When BaFe(SO4)2 in #2 is calculated with r²SCAN+U (remark: the magnetic order is undecided), the largest atomic moment is 3.49 μB, the magnetisation is 0.00 T and the lead of parallel spins over the best other order is -0.4 meV per magnetic atom.
When the barium iron oxide Ba3FeO4 in #176 is calculated with r²SCAN+U, the largest atomic moment is 3.20 μB, the magnetisation is 0.30 T and the lead of parallel spins over the best other order is 1 meV per magnetic atom.
When intermetallic Ti2Nb2Sn in #166 is calculated with r2SCAN, the largest atomic moment is 0.78 μB, the magnetisation is 0.00 T, the size of the spin polarisation at Fermi level is 0.0 % and the lead of parallel spins over the best other order is -29 meV per magnetic atom.
When the sodium chromium molybdenum nitride NaCrMo3N5 in #160 is calculated with r2SCAN, the largest atomic moment is 2.35 μB, the magnetisation is 0.00 T, the size of the spin polarisation at Fermi level is 0.0 % and the lead of parallel spins over the best other order is -119 meV per magnetic atom.
When the sodium iron oxide Na2Fe2O5 in #129 is calculated with r2SCAN, the largest atomic moment is 3.47 μB, the magnetisation is 0.00 T and the lead of parallel spins over the best other order is -187 meV per magnetic atom.
When the copper zinc technetium oxide Cu2ZnTcO6 in #2 is calculated with r2SCAN, the largest atomic moment is 0.61 μB, the magnetisation is 0.00 T and the lead of parallel spins over the best other order is -7 meV per magnetic atom.
When the manganese fluoride MnF3 in #127 is calculated with r²SCAN+U, the largest atomic moment is 3.47 μB, the magnetisation is 0.83 T, the size of the spin polarisation at Fermi level is 100 % and the lead of parallel spins over the best other order is 47 meV per magnetic atom. Experiment gives MnF3 (monoclinic, C2/c) an ordered moment of 4 μB (for Mn, neutron diffraction).
We ran r2SCAN on intermetallic Zr3RuIr2Sn3 in #119 and found that its largest atomic moment is 0.09 μB, its magnetisation is 0.05 T, its size of the spin polarisation at Fermi level is 2 % and its lead of parallel spins over the best other order is 0.0 meV per magnetic atom.
When LuReMn in Imma is calculated with r2SCAN, the largest atomic moment is 3.01 μB, the magnetisation is 0.00 T, the size of the spin polarisation at Fermi level is 0.0 % and the lead of parallel spins over the best other order is -237 meV per magnetic atom.
We ran r²SCAN+U on the bismuth cobalt manganese oxide Bi2CoMnO6 in #14 and found that its largest atomic moment is 2.76 μB, its magnetisation is 0.59 T and its lead of parallel spins over the best other order is 17 meV per magnetic atom.
We ran r²SCAN+U on the strontium cobalt tungsten oxide Sr2CoWO6 in #12 and found that its largest atomic moment is 2.62 μB, its magnetisation is 0.00 T and its lead of parallel spins over the best other order is -9 meV per magnetic atom. As measured, Sr2CoWO6 (P21/c) has an ordered moment of 2.35 μB (powder, for Co, 4 K, neutron diffraction).
We ran r2SCAN on Na4CrSeCl3 in P4/nmm and found that its largest atomic moment is 3.70 μB, its magnetisation is 0.00 T and its lead of parallel spins over the best other order is -617 meV per magnetic atom.